DFT results

DFT-PBEsol run on GaAl4As2N3 in C2 finished: calculated VBM–CBM gap = 0.88 eV
PET-OMAD-S (machine-learned potential) run on intermetallic In3Li in Pm-3m, cubic finished: cell volume per atom = 22.4 Å³ per atom
PET-MAD-S 1.6 (machine-learned potential) run on InGaSbP in P4/nmm, tetragonal (remark: without LO-TO splitting) finished: highest optical phonon frequency at Γ = 221 cm⁻¹
DFT (r2SCAN) run on strontium beryllium nitride Sr2BeN2 in I4/mmm, tetragonal finished: mass density = 4.079 g/cm3, mean nearest-neighbor separation = 1.955 Å, a-axis lattice constant = 3.822 Å, cell parameter along the c axis = 11.83 Å, average nearest-neighbor distance at the 5-coordinate Sr site = 2.688 Å
Hartree-Fock run on lithium iron titanium oxide LiFeTi2O6 in R3, rhombohedral (remark: not the ground state) finished: shear modulus (VRH average) = 103.5 GPa, polycrystalline Young's modulus (Hill) = 261.7 GPa, C11 = 378.7 GPa, C12 = 145.5 GPa, C13 = 81.97 GPa, C33 = 311.0 GPa
AM05 run on HfSn2 in Cmcm, -0.75% biaxial strain in the (001) plane finished: cell volume per atom = 21.9 Å³ per atom
hybrid DFT (HSE06) run on lanthanum copper sulfide LaCuS2 in Pmma, orthorhombic finished: calculated direct gap Eg,dir = 1.385 eV
hybrid DFT (HSE06) run on intermetallic La6Tl4AlGa in C2/m, monoclinic finished: density of electronic states g(E) within roughly 0.4 eV on either side of the Fermi level = 0.514 states/eV per atom, mixing energy relative to La3Tl2Ga and La3Tl2Al in the P-3m1 structure = -0.326 meV atom⁻¹
DFT (r2SCAN) run on A-La2O3, under uniaxial strain of -1% in the [1-100] direction finished: mean ε_trans = 0.447 %
DFT (r2SCAN) run on gallium phosphide GaP in Cmc21, orthorhombic finished: bulk elastic modulus = 88 GPa [experiment: GaP (F-43m): bulk modulus = 88.8 GPa]
hybrid DFT (HSE06) run on magnesium tin nitride MgSnN2 in I-42d, tetragonal, under uniaxial strain of +2% in the [100] direction finished: calculated direct gap Eg,dir = 2.135 eV [experiment: unstrained MgSnN2 (alloy, Fm-3m): band gap = 2.3 eV]
hybrid DFT (HSE06) run on Al2PSb in P3m1, trigonal, under uniaxial strain of +3% in the [11-20] direction finished: calculated direct gap Eg,dir = 0.696 eV
rVV10+SOC run on titanium vanadium tantalum sulfide TiVTaS6 in P3m1, trigonal, constrained to the TiSnTaS6 lattice finished: magnetic moment per atom = 0.12 μB per atom
LAK run on manganese titanium fluoride MnTiF6 in Fm-3m, cubic, under uniaxial strain of +1% in the [111] direction finished: magnetic moment per atom = 0.62 μB per atom
AM05 run on lanthanum cobalt aluminum silicide La2Co2AlSi in P4mm, tetragonal finished: density of electronic states g(E) within roughly 0.2 eV on either side of the Fermi level = 0.670 states/eV per atom
DFT (LDA) run on NaMoTl2F6 in Fm-3m, -1% biaxial strain in the (111) plane finished: maximum spin magnetic moment on a single atom = 2.517 μB
r2SCAN+D3(BJ)-ATM run on potassium cadmium indium selenide KCd2InSe4 in I-42m, tetragonal (remark: doubtful: it relaxed to a cell whose proportions differ from the given one's by over 8%) finished: formation enthalpy = -0.84 eV atom⁻¹
PET-OMat-S+D3(BJ) (machine-learned potential) run on RbKAu2Se2 in P-3m1 finished: bulk elastic modulus = 38 GPa
DFT-PBEsol run on TiMo2Si2C5 in R3m, +2% biaxial strain in the (0001) plane, other dimensions held (remark: without LO-TO splitting) finished: highest optical phonon frequency at Γ = 738 cm⁻¹
vdW-DF2 run on hexagonal InN, under uniaxial strain of -2.4% in the [11-20] direction finished: cell volume per atom = 17.0 Å³ per atom [experiment: unstrained InN (P63mc): volume = 15.39 Å³/atom (diffraction)]
DFT-PBEsol run on BaPtZnIn in R3m finished: C13 = 35.91 GPa, C33 = 64.46 GPa, C44 = 13.17 GPa, direction-averaged Drude plasma frequency = 3.986 eV, ωp (basal plane) = 4.590 eV, intraband plasma frequency ωp (E ∥ c) = 2.353 eV
HSEsol run on cadmium mercury selenide Cd2HgSe3 in Cc, monoclinic finished: calculated direct gap Eg,dir = 0.868 eV
hybrid DFT (HSE06) run on Fe2Zn2OS3 in C222, orthorhombic finished: cell volume per atom = 17.8 Å³ per atom
PET-OMat-S (machine-learned potential) run on barium strontium zinc nitride BaSrZnN2 in I4mm, tetragonal finished: formation enthalpy = -0.52 eV atom⁻¹
DFT-PBEsol run on intermetallic BaCaZn in I4mm, tetragonal finished: lowest zone-centre optic mode frequency (negative when imaginary) = 78.69 cm⁻¹, phonon-limited basal-plane resistivity at 300 K = 42.81 μΩ-cm, phonon resistivity ρph parallel to c at T = 300 K = 42.92 μΩ-cm, λe-ph = 0.471, electron mean free path at 300 K = 4.489 nm
DFT-PBEsol run on Zn8SSe7 in P3m1, trigonal finished: formation enthalpy = -0.68 eV atom⁻¹
HSE06+D3(BJ) run on gallium telluride Ga2Te5 in Cmc21, orthorhombic finished: calculated direct gap Eg,dir = 1.245 eV [experiment: Ga2Te5 (I4/m): smallest direct gap = 1.36 eV (film, optical absorption corrected for scattering)]
DFT (r2SCAN) run on Ba2CaZn in Cmm2 finished: density of electronic states g(E) within roughly 0.4 eV on either side of the Fermi level = 1.116 states/eV per atom, maximum zone-centre vibrational frequency of the computational cell = 144.1 cm⁻¹
TASK run on MnPd2PtO6 in Cmmm, +1.5% biaxial strain in the (001) plane, other dimensions held finished: density of electronic states g(E) within roughly 0.2 eV on either side of the Fermi level = 0.324 states/eV per atom, spin polarization near EF = 0.31 %, maximum spin magnetic moment on a single atom = 4.453 μB
DFT-PBEsol run on cesium aluminum bromide Cs2AlBr5 in P4/mmm, tetragonal finished: me* = 0.50 m₀
vdW-DF-cx run on ilmenite-type MnNiO3, -2% (0001) biaxial strain finished: magnetic moment per atom = 0.20 μB per atom [experiment: unstrained MnNiO3 (ilmenite, R-3): saturation moment per atom = 0.14 μB (approximate, per formula unit)]
DFT (r2SCAN) run on scandium gallium aluminum nitride Sc2GaAlN4 in C2/m, monoclinic, under 4 GPa pressure finished: first-shell Ga bond distance (max.) = 2.132 Å, dilatation ΔV/V = -1.671 %